Computed values

ferroelectric lithium niobate, substitutional Ti on the Li site (Ti_Li) by HSE06 hybrid DFT (remark: further charges may be stable) → free-to-bound emission linewidth at 300 K (hole capture in charge state +2) 0.73 eV
FeBiBa₂Se₅ in Pnma, no. 62, neutral Bi vacancy (V_Bi), Bi-rich by r2SCAN+rVV10 → energy of formation with atoms fixed at their unrelaxed positions 3.64 eV, ΔM_net 1 Bohr magnetons
SrBaSi(101) slab in Pnma, no. 62, Ba termination above Si by r2SCAN meta-GGA → Ba surface-atom displacement along the outward normal, referenced to the slab center 0.21 Å
Ba6IrN in C2/m by r2SCAN+rVV10 → formation enthalpy -0.27 eV atom⁻¹
BaSi6ON8 in Imm2, K on Ba's site by r2SCAN with HSE06 band edges (remark: further charges may be stable) → emission FWHM at 300 K for electron capture in charge state 0 0.69 eV
AgBaAs in P6₃/mmc, no. 194, substitutional La on the Ba site (La_Ba), in the growth that favours it most by r2SCAN+rVV10 with HSE06 band edges → defect formation energy ΔHD,q (q = +1, EF = EV) 0.59 eV, defect formation energy ΔHD,q (q = 0, EF = EV) 1.28 eV
C₂H₈Cl₂CuN₄(111̄) slab in C2/c, no. 15, 3 N termination above H₂N, from the bulk band edges by r2SCAN+rVV10 → electron affinity 5.03 eV
Cu2ZnSi0.375Ge0.625S4 in Pmn21, random alloy by HSE06 hybrid DFT → energy gap Eg from the VBM to the CB valley at k ≈ (0, 0, 0.4) 2.30 eV, energy gap Eg from the VBM to the CB valley at k ≈ (0, 0.5, 0.34) 2.42 eV
HgBiN(011) slab in P1̄, no. 2, Hg (out of BiHg) termination above N and, on the other side, Bi (out of BiHg) termination above Hg by r2SCAN+rVV10 → mean E_surf 0.21 J/m², azimuthally averaged mean surface stress (tensile > 0) 0.3 N/m
AlO(OH) in Cmc21 by r2SCAN+rVV10 → average volume per atom 7.9 Å^3/atom; vs experiment: volume 8.16 Å³/atom (diffraction)
hexagonal rhodium monoboride(101̄2) slab, Rh termination above 2 B by r2SCAN meta-GGA → surface energy σ 1.97 J/m²
Sn₂MnBa₃O₉(0001) slab in P3̄m1, no. 164, half a layer of Mn termination above BaO₃, from the bulk band edges by HSE06 hybrid DFT → electron affinity 3.13 eV